First-principles data

1. Sn2CdPb2SeTe4 (#38): PET-OMAD-S (machine-learned potential) formation energy per atom -0.33 eV/atom
2. Ti2WCo3Ge3 (#38): MACE-MPA-0 (machine-learned potential) formation energy per atom -0.41 eV/atom
3. ScPtSn (#186): r2SCAN+SOC formation energy per atom -1.03 eV/atom
4. SrPtGa (#187): HSE06 (remark: doubtful: it includes the strain energy of another functional's geometry) formation energy per atom -0.86 eV/atom
5. Cs8K2Cu2O4TeS (#139): GAM formation energy per atom -0.84 eV/atom
6. Al4Se3S3 (#8): optB88-vdW formation energy per atom -1.10 eV/atom
7. Pd3Cu2Au3 (#38): HSE06 (remark: doubtful: it includes the strain energy of another functional's geometry) formation energy per atom -0.16 eV/atom
8. Ir3Co4 (#160): BEEF-vdW (remark: doubtful: it includes the strain energy of another functional's geometry) formation energy per atom 0.10 eV/atom
9. Sr2UCoO6 (#225): GGA-PBEsol formation energy per atom -2.62 eV/atom
10. Be2HgZn3S6 (C2): r²SCAN formation energy per atom -0.91 eV/atom
11. ScSiSe3 (#148), 2D sheet, 1-layer: rVV10 formation energy per atom -0.94 eV/atom
12. Ta3Mo2Fe (#123): HSE06 (remark: doubtful: it includes the strain energy of another functional's geometry) formation energy per atom -0.09 eV/atom
13. scheelite-type uranium(IV) silicate: MACE-MPA-0 (machine-learned potential) formation energy per atom -3.09 eV/atom [experiment: USiO4 (I41/amd): formation enthalpy -1970 kJ/mol (powder, 298 K, oxide melt solution calorimetry)]
14. W2Mo4AlGa (#47): r²SCAN formation energy per atom -0.16 eV/atom
15. MoSi2-type Ti2Pd (#139): GGA-PBEsol formation energy per atom -0.46 eV/atom
16. Ag2SnTiS4 (#31): GGA-PBEsol formation energy per atom -0.58 eV/atom
17. Sc6Te2Se (#12): r2SCAN+SOC (remark: doubtful: it includes the strain energy of another functional's geometry) formation energy per atom -1.02 eV/atom
18. Ba2Na2SeSF2 (#74): PET-MAD-S 1.6 (machine-learned potential) formation energy per atom -2.67 eV/atom
19. Zn3S2Te (#186): MACE-MPA-0 (machine-learned potential) formation energy per atom -0.64 eV/atom
20. HfZr2Ti5N8 (R3m): rSCAN (remark: doubtful: it includes the strain energy of another functional's geometry) formation energy per atom -1.95 eV/atom
21. β-B3Si: PET-OMAD-S (machine-learned potential) formation energy per atom -0.04 eV/atom
22. MgLu2Ge2 (P4/mbm): BEEF-vdW (remark: doubtful: it includes the strain energy of another functional's geometry) formation energy per atom -0.66 eV/atom
23. Cs3Rb2CuBiSb (#160): HSE06 formation energy per atom -0.40 eV/atom
24. Fe2Co3Pt5 (#123): PET-OMat-S (machine-learned potential) formation energy per atom -0.15 eV/atom
25. HgMgZn2Te4 (#6): HSE06 formation energy per atom -0.62 eV/atom
26. Mg2Rh2Si (#127): r2SCAN+SOC (remark: doubtful: it includes the strain energy of another functional's geometry) formation energy per atom -0.68 eV/atom
27. ScBi2S4Cl (#12): PET-OMat-S (machine-learned potential) formation energy per atom -0.98 eV/atom
28. Ta3NbC4 (#221): LDA (remark: doubtful: it includes the strain energy of another functional's geometry) formation energy per atom -0.66 eV/atom
29. K2In2AsP (#2): PET-MAD-S 1.6+D3(BJ) (machine-learned potential) formation energy per atom -0.57 eV/atom
30. Na3LiS4 (#21): BLYP (remark: doubtful: it includes the strain energy of another functional's geometry) formation energy per atom -0.91 eV/atom
31. W2C3 (#44): revTPSS (remark: doubtful: it includes the strain energy of another functional's geometry) formation energy per atom 0.68 eV/atom
32. Sc8TaSbS4 (Amm2): TPSS (remark: doubtful: it includes the strain energy of another functional's geometry) formation energy per atom -1.19 eV/atom